Computed values

Within PET-OMat-S (machine-learned potential), Sn4S5Se3 (Cm) (remark: without LO-TO splitting) is found to have a highest zone-center phonon frequency of 291 cm-1.
ZrHfN₂ (P4/mmm) (-0.8% biaxial strain in the (001) plane) was studied in r2SCAN (remark: without LO-TO splitting), where its highest zone-center phonon frequency equals 535 cm-1.
ScNi (Pm3̄m) (-3% biaxial strain in the (001) plane) was studied in LDA (remark: without LO-TO splitting), where its highest zone-center phonon frequency equals 210 cm-1.
Within PBEsol, a sheet of BiSbSe₃ (+2.25% biaxial strain in its plane) (remark: without LO-TO splitting) is found to have a highest zone-center phonon frequency of 188 cm-1.
Within PBEsol, MgCd2ZnSe4 (Amm2) (-1.2% uniaxial strain along [100]) (remark: without LO-TO splitting) is found to have a highest zone-center phonon frequency of 294 cm-1.
K2TaNbO6 (Amm2) (-1.5% biaxial strain in the (001) plane) was studied in PBEsol (remark: without LO-TO splitting), where its highest zone-center phonon frequency equals 895 cm-1.
Within PET-OMat-S (machine-learned potential), NiTiPd₂Ge₂ (P6̄m2) (remark: without LO-TO splitting) is found to have a highest zone-center phonon frequency of 271 cm-1.
Within PET-OMAD-S (machine-learned potential), InAu₂Ca (Fm3̄m) (on the lattice of YAu2In) (remark: without LO-TO splitting) is found to have a highest zone-center phonon frequency of 207 cm-1.
VZrSi₂ (Immm) was studied in PET-MAD-S 1.6 (machine-learned potential) (remark: without LO-TO splitting), where its highest zone-center phonon frequency equals 366 cm-1.
AlSc₃Ge (Pm3̄m) was studied in LDA (remark: without LO-TO splitting), where its highest zone-center phonon frequency equals 395 cm-1.
niobium monophosphide (I4₁md) (+2.25% biaxial strain in the (001) plane) was studied in PBEsol (remark: without LO-TO splitting), where its highest zone-center phonon frequency equals 384 cm-1. Experiment gives unstrained NbP (non-centrosymmetric body-centred tetragonal (NbAs type), I41md) a highest zone-centre phonon of 389.2 cm⁻¹ (single crystal, 300 K, polarized micro-Raman).
Within PBE, HT-lithium cobalt dioxide (+2% biaxial strain in the (0001) plane) (remark: without LO-TO splitting) is found to have a highest zone-center phonon frequency of 553 cm-1. Measurements on unstrained LiCoO2 (rhombohedral layered, R-3m) find a highest zone-centre phonon of 595 cm⁻¹ (Raman spectroscopy).
Within PBEsol, ZnGaScO₄ (R3m) (remark: without LO-TO splitting) is found to have a highest zone-center phonon frequency of 647 cm-1.
Within SevenNet-0 (machine-learned potential), BiInCoNi₂ (P3m1) (remark: doubtful: it relaxed to a cell whose proportions differ from the given one's by over 8%; without LO-TO splitting) is found to have a highest zone-center phonon frequency of 203 cm-1.
Within PET-OMat-S (machine-learned potential), MgCu2ZrO4 (P-6m2) (remark: without LO-TO splitting) is found to have a highest zone-center phonon frequency of 521 cm-1.
CdYPd (P-62m) was studied in PBEsol (remark: without LO-TO splitting), where its highest zone-center phonon frequency equals 177 cm-1.
yavapaiite-type SnBaP₂O₈ (-4.5% uniaxial strain along [010]) was studied in r2SCAN (remark: without LO-TO splitting), where its highest zone-center phonon frequency equals 1200 cm-1.
ThCr2Si2-type Cu₂BaS₂ was studied in r2SCAN (remark: without LO-TO splitting), where its highest zone-center phonon frequency equals 297 cm-1.
Within PET-OMat-S (machine-learned potential), GaInPSb (P3m1) (+1.2% biaxial strain in the (0001) plane) (remark: without LO-TO splitting) is found to have a highest zone-center phonon frequency of 305 cm-1.
CuNi (Pm3̄m) was studied in PBE (remark: without LO-TO splitting), where its highest zone-center phonon frequency equals 257 cm-1.
K₃Cs (Fm3̄m) was studied in PBE+D4 (remark: without LO-TO splitting), where its highest zone-center phonon frequency equals 65 cm-1.
AuLi₃ (Fm3̄m) was studied in SCAN (remark: doubtful; without LO-TO splitting), where its highest zone-center phonon frequency equals 399 cm-1.
HfSnS4 (P2/m) (+3% biaxial strain in the (100) plane) was studied in SevenNet-l3i5+D3(BJ) (machine-learned potential) (remark: without LO-TO splitting), where its highest zone-center phonon frequency equals 311 cm-1.
Co₈Nb₃Ta (P4̄m2) was studied in MACE-MPA-0 (machine-learned potential) (remark: without LO-TO splitting), where its highest zone-center phonon frequency equals 319 cm-1.